With PBEsol+DMFT, we obtain for Hf2MnAu9 (space group P4/mmm) (on the lattice of Nb2MnAu9) a largest paramagnetic-state d-shell local moment at long times of 3.734 μB and a largest equal-time local magnetic moment of any d shell of 3.796 μB. Calculations on MoPt5Cu4 (space group P4/mmm) with PBEsol yield a lowest zone-centre optic mode frequency (negative when imaginary) of 44.11 1/cm. Calculations on chalcopyrite CuAlSe2 (space group I-42d) (+3% biaxial strain in the (100) plane) with HSE06 yield an effective mass of electrons of 0.16 m₀. Calculations on Ba2LaNbO6 (space group C2/m) (+4.5% shear strain between [010] and [100]) with HSE06 yield a calculated band gap E_g of 4.64 eV. With optB88-vdW, we obtain for VW4S6Se4 (space group P3m1) a magnetic moment of 0.04 μ_B/atom. Calculations on HfTi3O8 (space group Immm) (+1.6% uniaxial strain along [100]) with GFN1-xTB (tight binding) yield a mean atomic volume of 9.8 Å³ per atom. Calculations on Mo4AlGeC2 (space group P-6m2) (-1.2% biaxial strain in the (10-10) plane) with HSEsol yield an average DOS within approximately ±0.2 eV of the Fermi level of 0.423 states/eV per atom, a strain energy of 5.111 meV per atom and an average in-plane stress (σ_xx + σ_yy)/2 (tensile > 0) of -5.492 GPa. Calculations on WCo4Al (space group F-43m) with PBEsol+SOC yield an average DOS within approximately ±0.2 eV of the Fermi level of 1.323 states/eV per atom and a magnitude of the largest atomic orbital magnetic moment of 0.021 μB. Calculations on Al2TeO6 (space group P-31m) with SCAN yield a mean atomic volume of 9.2 Å³ per atom. Calculations on RbNiO6I (space group P312) with HSE06 (remark: doubtful: two programs disagree under PBEsol) yield a power reflection coefficient at 589 nm of 12.80 %, an extinction coefficient at 589 nm of 0.000 and a refractive index at 193 nm of 1.523. With r2SCAN, we obtain for Cr2InC (space group R3m) an elastic stiffness coefficient c13 of 99.25 GPa, an elastic stiffness coefficient c33 of 322.6 GPa, an elastic stiffness coefficient c44 of 100.2 GPa, a Poisson's ratio (Voigt–Reuss–Hill average) of 0.246, a polycrystalline P-wave velocity of 6.469 km/s and a polycrystalline transverse sound velocity of 3.753 km/s. With r2SCAN, we obtain for TaNbAs2 (space group P3m1) a mass density of 9.414 g/cc, a mean distance to the closest neighbouring atom of 2.603 angstrom, an a-axis lattice constant of 3.061 angstrom, a length of lattice vector c of 18.42 angstrom and an average nearest-neighbor distance at the 4-coordinate As site of 2.654 angstrom. With HSE12, we obtain for Sr4AuZn3 (space group Pmm2) a mean atomic volume of 32.1 Å³ per atom. With r2SCAN, we obtain for L12 YPt3 a mean atomic volume of 17.2 Å³ per atom. Experimentally, YPt3 (Pm-3m) has a volume of 16.93 Å³/atom (diffraction). Calculations on Ba2SrCoSe6 (space group Fm-3m) with HSE06 yield a magnetic moment of 0.15 μ_B/atom. Calculations on Ba3SrAu2O (space group Cmme) with PBEsol yield a mean atomic volume of 30.6 Å³ per atom. Calculations on CoRhAs2 (space group Pmc21) with PET-OMat-S (machine-learned potential) (remark: without LO-TO splitting) yield a highest-frequency Γ mode without LO–TO splitting of 274 1/cm. Calculations on CoNi4Ag3 (space group P4mm) (+3% biaxial strain in the (100) plane) with MACE-MPA-0 (machine-learned potential) yield a strain energy of 10.28 meV per atom and an average in-plane stress (σ_xx + σ_yy)/2 (tensile > 0) of 3.688 GPa. With PBE+U, we obtain for Eu2LuTaO6 (space group Fm-3m) a largest single-site spin moment (m_max) of 6.740 μB. With PBEsol, we obtain for alpha-strontium metasilicate (+2.4% uniaxial strain along [010]) an effective mass of electrons of 0.46 m₀. With HSE06, we obtain for ReSTe (space group F-43m) a calculated E_g (direct) of 1.165 eV, a VRH shear modulus G of 52.41 GPa, an E_VRH of 130.0 GPa, an elastic stiffness coefficient c11 of 143.1 GPa, an elastic stiffness coefficient c12 of 53.64 GPa and an elastic stiffness coefficient c44 of 58.28 GPa. Calculations on Zn2Ge2PAs3 (space group Amm2) with PBEsol yield a mean atomic volume of 21.9 Å³ per atom. Calculations on Na3Mn2BiO6 (space group C2/m) (at 10 GPa) with r2SCAN yield a magnetic moment of 0.00 μ_B/atom. With MACE-MPA-0 (machine-learned potential), we obtain for Ti3Si5C8 (space group P3m1) (+1% biaxial strain in the (11-20) plane) a strain energy of 2.190 meV per atom and an average in-plane stress (σ_xx + σ_yy)/2 (tensile > 0) of 3.033 GPa. Calculations on SrNiAl2 (space group Cmcm) with PBEsol+SOC yield an average DOS within approximately ±0.2 eV of the Fermi level of 0.508 states/eV per atom. Calculations on Rb2RuI6 (space group Fm-3m) with r2SCAN yield a formation energy of -0.99 eV atom⁻¹. Calculations on CH3Cl (space group Cmc21) (at 4.5 GPa) with r2SCAN+D3(BJ) yield a mean atomic volume of 9.1 Å³ per atom. With r2SCAN, we obtain for Fe6NO (space group R-3) a magnetic moment of 2.19 μ_B/atom. Calculations on GaInAl2N4 (space group C2/m) (+1.5% uniaxial strain along [001], other dimensions held) with HSE06 yield a mean distance to the closest neighbouring atom of 2.059 angstrom, a d_min(Al–first shell) of 2.012 angstrom and a longest Al–neighbour distance in the first coordination sphere of 2.228 angstrom. With r2SCAN, we obtain for Gd2Mn2O7 (space group C2/m) (-2.4% uniaxial strain along [100]) a magnetic moment of 1.82 μ_B/atom. Calculations on Zr4TiN5 (space group R-3m) with WC (remark: doubtful: it includes the strain energy of another functional's geometry) yield a formation energy of -1.92 eV atom⁻¹. With PBEsol, we obtain for MgCdHgSe3 (space group C2221) (on the lattice of MgCdHgS3) a Debye temperature (elastic) of 161.7 K.